[DD-r²SCANH] CaSnP₂O₈ (C2/m, #12): calculated widest band gap in the vicinity of the Fermi level = 7.766 eV, calculated energy gap between occupied and unoccupied states = 7.766 eV
[PBEsol+D3(BJ)] CaSn₂S₅ (Pmmn, #59), neutral S monovacancy (V_S) (4-fold site), 32-atom supercell: calculated widest band gap in the vicinity of the Fermi level = 0.973 eV, calculated energy gap between occupied and unoccupied states = 0.973 eV
[LDA] W₂OF₈ (C2/m, #12), neutral F monovacancy (V_F) (site 3 of 3), 33-atom supercell: calculated widest band gap in the vicinity of the Fermi level = 4.164 eV, calculated energy gap between occupied and unoccupied states = 0.000 eV
[r²SCAN+rVV10] Na₂MnGeO₄ (Pc, #7), Cu at the Mn position (Cu_Mn), 1 of 4 replaced: calculated widest band gap in the vicinity of the Fermi level = 1.355 eV, calculated energy gap between occupied and unoccupied states = 0.000 eV
[HSE06] ordered Cd₀.₄Zn₀.₆S (C2, #5): calculated widest band gap in the vicinity of the Fermi level = 2.731 eV, calculated energy gap between occupied and unoccupied states = 2.731 eV
[GW (G0W0@r²SCAN)] LiSc2BiO6 (R3), Sb substituting for Bi, 14.3% Sb: calculated widest band gap in the vicinity of the Fermi level = 4.153 eV, calculated energy gap between occupied and unoccupied states = 4.153 eV
[RS-DDH] Ag2CdSiS4 (Pmn21), Ge substituting for Cd, 1 in 4: calculated widest band gap in the vicinity of the Fermi level = 2.539 eV, calculated energy gap between occupied and unoccupied states = 2.539 eV; vs observed: undoped Ag2CdSiS4 (Pmn21): band gap = 2.56 eV (powder, diffuse reflectance)
[HSE06] ordered WSe₀.₅Te₁.₅, vanadium at the W position (next to 2 Se and 4 Te) in a sheet, 1 of 12 replaced: calculated widest band gap in the vicinity of the Fermi level = 1.257 eV, calculated energy gap between occupied and unoccupied states = 0.000 eV
[evGW@r²SCAN] ordered InP₀.₆₂₅As₀.₃₇₅ (Cm, #8), Fe at the In position (Fe_In) (site 5 of 6), 1 of 16 replaced (remark: doubtful: the step to a band edge, which was taken from another method's bands, may not hold here): calculated widest band gap in the vicinity of the Fermi level = 0.656 eV, calculated energy gap between occupied and unoccupied states = 0.656 eV
[LDA] MnSb₂S₄ (P1̄, #2) (remark: not the ground state): calculated widest band gap in the vicinity of the Fermi level = 0.365 eV, calculated energy gap between occupied and unoccupied states = 0.365 eV; vs observed: MnSb2S4 (phase not stated): band gap = 1.0 eV (600 to 750 K, thermal gap, electrical conductivity)
[TPSS] Cu₂ZnO₄ (C2/c, #15): calculated widest band gap in the vicinity of the Fermi level = 0.713 eV, calculated energy gap between occupied and unoccupied states = 0.713 eV
[evGW@r²SCAN] RbScCr₂O₈ (C2/m, #12), neutral Cr self-interstitial (Crᵢ), 36-atom supercell (remark: doubtful): calculated widest band gap in the vicinity of the Fermi level = 2.688 eV
[r²SCAN+rVV10] CaLa₂O₄ (Fd3̄m, #227), P at the O position (P_O), 1 of 16 replaced: calculated widest band gap in the vicinity of the Fermi level = 1.902 eV, calculated energy gap between occupied and unoccupied states = 0.806 eV
[PBE0] LaY5N6 (C2/m): calculated widest band gap in the vicinity of the Fermi level = 1.705 eV, calculated energy gap between occupied and unoccupied states = 1.705 eV
[GW (G0W0@r²SCAN)] hafnon (HfSiO₄): calculated widest band gap in the vicinity of the Fermi level = 7.796 eV, calculated energy gap between occupied and unoccupied states = 7.796 eV; vs observed: HfSiO4 (amorphous): band gap = 6.0 eV
[evGW0@r²SCAN] ScGa4AlN6 (P3m1), neutral Sc-on-Ga antisite (site 1 of 4), 36-atom cell: calculated widest band gap in the vicinity of the Fermi level = 3.922 eV, calculated energy gap between occupied and unoccupied states = 3.922 eV